Calculated properties

With r²SCAN, we obtain for D03 Ni$_{3}$Sn (at 16 GPa) an a-axis length of 5.728 Å, a theoretical density of 10.42 g/cc, a mean nearest-neighbour (NN) spacing of 2.480 Å, a minimum first-shell distance around Ni of 2.480 Å, a longest Ni bond length in the first coordination shell of 2.480 Å and a volumetric change of -7.032 %. In experiments on Ni3Sn (Fm-3m) at ambient pressure, a = 5.98 Å (diffraction).

With HSE06+D3, we obtain for In$_{2}$Al$_{5}$GaTe$_{4}$S$_{4}$ (Cm, monoclinic) an a-axis length of 34.36 Å, a lattice parameter b of 3.872 Å, a c-axis lattice parameter of 6.704 Å, a theoretical density of 4.073 g/cc, a mean nearest-neighbour (NN) spacing of 2.515 Å and an angle between the a and c axes of the conventional cell of 101.2 degrees.

With r²SCAN, we obtain for zirconium iridium antimonide (Zr$_{6}$IrSb$_{2}$) (P$\bar{6}$2m, hexagonal) (+2.4% biaxial strain in the (0001) plane) an a-axis length of 8.064 Å, a c-axis lattice parameter of 3.597 Å, a theoretical density of 8.059 g/cc, a mean nearest-neighbour (NN) spacing of 2.889 Å, a minimum first-shell distance around Ir of 2.697 Å and a longest Ir bond length in the first coordination shell of 2.697 Å.

With PBEsol, we obtain for the Pd-Pt-Ni compound PdPt$_{4}$Ni$_{3}$ (I4/mmm, tetragonal) an a-axis length of 3.809 Å, a c-axis lattice parameter of 14.73 Å, a theoretical density of 16.52 g/cc, a mean nearest-neighbour (NN) spacing of 2.616 Å, a minimum first-shell distance around Pd of 2.694 Å and a longest Pd bond length in the first coordination shell of 2.708 Å.

Calculations on Ag$_{2}$ZnGeTe$_{4}$ (I$\bar{4}$2m, tetragonal) with r²SCAN yield an a-axis length of 6.152 Å, a c-axis lattice parameter of 12.93 Å, a theoretical density of 5.865 g/cc and a mean nearest-neighbour (NN) spacing of 2.675 Å.

Calculations on chromium vanadium zirconium nitride (CrVZrN$_{3}$) (P3m1, trigonal) with PBEsol yield an a-axis length of 3.039 Å, a c-axis lattice parameter of 7.165 Å, a theoretical density of 6.845 g/cc, a mean nearest-neighbour (NN) spacing of 2.087 Å, a minimum first-shell distance around V of 2.060 Å and a longest V bond length in the first coordination shell of 2.113 Å.

With r²SCAN, we obtain for the U-Co-Ga compound UCoGa$_{5}$ (P4/mmm, tetragonal) (+0.5% biaxial strain in the (001) plane) an a-axis length of 4.223 Å, a c-axis lattice parameter of 6.605 Å, a theoretical density of 9.101 g/cc, a mean nearest-neighbour (NN) spacing of 2.598 Å, a minimum first-shell distance around Co of 2.465 Å and a longest Co bond length in the first coordination shell of 2.465 Å. Experimentally, unstrained UCoGa5 (HoCoGa5 type, P4/mmm) has a = 4.236, c = 6.728 Å (diffraction). Experimentally, unstrained UCoGa5 (HoGa5Co type, P4/mmm) has a density of 8.88 g/cm³ (single crystal, X-ray density, X-ray diffraction).

Calculations on cadmium tin mercury telluride (Cd$_{2}$Sn$_{2}$HgTe$_{5}$) (P$\bar{1}$, triclinic) with PBEsol yield an a-axis length of 6.098 Å, a lattice parameter b of 7.457 Å, a c-axis lattice parameter of 7.481 Å, a theoretical density of 7.605 g/cc and a mean nearest-neighbour (NN) spacing of 3.005 Å.

Calculations on the Ti-Mo compound Ti$_{4}$Mo$_{3}$ (C2/m, monoclinic) (-3% biaxial strain in the (100) plane) with r²SCAN yield an a-axis length of 9.982 Å, a lattice parameter b of 4.336 Å, a c-axis lattice parameter of 5.126 Å, a theoretical density of 7.219 g/cc, a mean nearest-neighbour (NN) spacing of 2.627 Å and a minimum first-shell distance around Mo of 2.600 Å.

With PBE+U, we obtain for Sr3CoVO6 (R-3c) an a-axis length of 9.792 Å and a c-axis lattice parameter of 10.94 Å.

Calculations on ordered Sn$_{0.5}$Si$_{0.5}$O$_{2}$ (F$\bar{4}$3m, cubic) with HSE06 yield an a-axis length of 8.094 Å, a theoretical density of 2.640 g/cc and a mean nearest-neighbour (NN) spacing of 1.656 Å.

With r²SCAN, we obtain for the Ni-Cu-In compound Ni$_{2}$CuIn$_{2}$ (P$\bar{3}$m1, trigonal) (-3% biaxial strain in the (0001) plane) an a-axis length of 4.025 Å, a c-axis lattice parameter of 5.469 Å, a theoretical density of 8.887 g/cc, a mean nearest-neighbour (NN) spacing of 2.494 Å, a minimum first-shell distance around Cu of 2.438 Å and a longest Cu bond length in the first coordination shell of 2.438 Å.